Calculated properties

Q: What does r2SCAN meta-GGA give for SnPb3Se2S2 (space group Pmm2) (remark: doubtful: it includes the strain energy of another functional's geometry)?
A: The ΔE_f is -0.60 eV/atom.

Q: What does PET-OMat-S (machine-learned potential) give for D023-ZrGa3 (space group I4/mmm)?
A: The ΔE_f is -0.47 eV/atom.

Task: estimate the MACE-MPA-0 (machine-learned potential) result for Ti3SnO8 (space group C222).
Answer: ΔE_f -2.82 eV/atom

Task: estimate the PET-MAD-S 1.6 (machine-learned potential) result for MgCd2Hg3Te6 (space group P3m1).
Answer: ΔE_f -0.48 eV/atom

Task: estimate the DFT-LDA result for KRbSn2O3 (space group R-3m).
Answer: ΔE_f -1.69 eV/atom

Task: estimate the r2SCAN meta-GGA result for a sheet of Hf2Zr3S10 (space group C2/m) (1 layer) (remark: doubtful: it includes the strain energy of another functional's geometry).
Answer: ΔE_f -1.81 eV/atom

Task: estimate the WC result for KNi2Se2 (space group I4/mmm).
Answer: ΔE_f -0.50 eV/atom

Task: estimate the PW91 result for YAl3N4 (space group Cmmm).
Answer: ΔE_f -1.39 eV/atom

Task: estimate the PET-OMat-S+D3(BJ) (machine-learned potential) result for TaAs (tantalum arsenide) (space group I41md).
Answer: ΔE_f -0.59 eV/atom

Q: What does DFT-LDA give for TiSnSe4 (space group P2/m) (remark: doubtful: it includes the strain energy of another functional's geometry)?
A: The ΔE_f is -0.67 eV/atom.

Task: estimate the r2SCAN meta-GGA result for ZrTiSi2 (space group P21/m).
Answer: ΔE_f -0.86 eV/atom

Q: What does revPBE give for Sb2NbVO10 (space group Pm) (remark: doubtful: it includes the strain energy of another functional's geometry)?
A: The ΔE_f is -1.57 eV/atom.

Task: estimate the DFT (PBE) result for Ga2Al2GeO8 (space group C2/m) (remark: doubtful: it includes the strain energy of another functional's geometry).
Answer: ΔE_f -2.19 eV/atom

Task: estimate the SevenNet-l3i5 (machine-learned potential) result for TiBiScRuO6 (space group R3).
Answer: ΔE_f -2.02 eV/atom

Q: What does PET-OMAD-S (machine-learned potential) give for SnSi3 (space group Pmma)?
A: The ΔE_f is 0.09 eV/atom.

Q: What does DFT (PBE) give for InGaSe2 (space group R3m) (remark: doubtful: it includes the strain energy of another functional's geometry)?
A: The ΔE_f is -0.53 eV/atom.

Q: What does DFT (PBE) give for Li2VAlO4 (space group Pmmn) (remark: doubtful: it includes the strain energy of another functional's geometry)?
A: The ΔE_f is -2.38 eV/atom.

Task: estimate the PET-OMat-S (machine-learned potential) result for HfZrC2 (space group P4/mmm).
Answer: ΔE_f -0.96 eV/atom

Q: What does DFT (PBE) give for B2 LuAu (space group Pm-3m)?
A: The ΔE_f is -0.86 eV/atom.

Q: What does WC give for Ag2TlInI4 (space group I422)?
A: The ΔE_f is -0.49 eV/atom.

Q: What does DFT (PBEsol) give for PdNiSi (space group P-62m)?
A: The ΔE_f is -0.70 eV/atom.

Q: What does PBEsol+D3(BJ) give for an ultrathin sheet of Ga2SeS (space group R3m) (1L) (remark: doubtful: it includes the strain energy of another functional's geometry)?
A: The ΔE_f is -0.52 eV/atom.

Q: What does PET-MAD-S 1.6 (machine-learned potential) give for HfZr2Ti2N5 (space group Immm)?
A: The ΔE_f is -1.93 eV/atom.

Task: estimate the DFT (PBE) result for an ultrathin sheet of Hf3SeS5 (remark: doubtful: it includes the strain energy of another functional's geometry).
Answer: ΔE_f -1.54 eV/atom

Experimentally, GaSe (P-6m2) has a formation enthalpy of -159 kJ/mol (298 K).
Q: What does PBE+D3(BJ) give for GaSe (gallium selenide) (space group P-6m2)?
A: The ΔE_f is -0.56 eV/atom.

In the lab, Ga2O3 (C2/m) shows a formation enthalpy of -1089 kJ/mol (298 K, Kubaschewski thermochemical tables).
Task: estimate the r2SCAN+rVV10 result for α-gallium oxide (remark: doubtful: it includes the strain energy of another functional's geometry).
Answer: ΔE_f -2.17 eV/atom

Task: estimate the r2SCAN+rVV10 result for Hf3ZrS5Se3 (space group Pm) (remark: doubtful: it includes the strain energy of another functional's geometry).
Answer: ΔE_f -1.76 eV/atom

Task: estimate the DFT-LDA result for MoSiC2 (space group P63mc) (remark: doubtful: it includes the strain energy of another functional's geometry).
Answer: ΔE_f 0.30 eV/atom

Q: What does DFT (PBEsol) give for NaLi3H4 (space group Pm-3m)?
A: The ΔE_f is -0.33 eV/atom.

Task: estimate the PBE+D3(BJ) result for an ultrathin sheet of Ge5SiAsP5 (space group Cm) (1L).
Answer: ΔE_f 0.06 eV/atom

Q: What does WC give for In3AlGa2P5As (space group P1) (remark: doubtful: it includes the strain energy of another functional's geometry)?
A: The ΔE_f is -0.30 eV/atom.

Q: What does SevenNet-l3i5 (machine-learned potential) give for Ga2Ge2O7 (space group C2/c)?
A: The ΔE_f is -1.72 eV/atom.